DFT results

Q: What does DFT (r2SCAN) give for monoclinic Si₂B₃O₄N₃ (No. 8) (NM calculation)?
A: The average volume per atom is 12.3 Å³/atom.

Task: estimate the DFT (r2SCAN) result for orthorhombic In₂Ca₃P₄ (No. 58).
Answer: average volume per atom 24.0 Å³/atom

Task: estimate the DFT (r2SCAN) result for monoclinic GeSi₂O₆ (No. 5).
Answer: average volume per atom 12.9 Å³/atom

Task: estimate the rev-vdW-DF2 result for rhombohedral Ti₂NCl₂ (No. 166).
Answer: average volume per atom 15.2 Å³/atom

Q: What does DFT (r2SCAN) give for BaAu2Se2 (I41/amd)?
A: The average volume per atom is 29.9 Å³/atom.

Experiment gives Th3Sb4 (I-43d) a volume of 29.51 Å³/atom (diffraction).
Task: estimate the hybrid DFT (HSE06) result for Th3P4-type Th₃Sb₄.
Answer: average volume per atom 29.8 Å³/atom

Task: estimate the hybrid DFT (HSE06) result for hexagonal AlInO₃ (No. 194).
Answer: average volume per atom 10.8 Å³/atom

Task: estimate the DFT (PBE) result for orthorhombic InYBaTe₃ (No. 44).
Answer: average volume per atom 37.5 Å³/atom

Task: estimate the DFT (r2SCAN) result for orthorhombic AuCl (No. 67).
Answer: average volume per atom 26.3 Å³/atom

Q: What does DFT (r2SCAN) give for trigonal AlSrSiH (No. 156)?
A: The average volume per atom is 19.1 Å³/atom.

Q: What does DFT (r2SCAN) give for hexagonal ZnMgNF (No. 187)?
A: The average volume per atom is 11.9 Å³/atom.

Task: estimate the DFT (r2SCAN) result for hexagonal Cu₂YLi₂Si₂ (No. 186).
Answer: average volume per atom 15.6 Å³/atom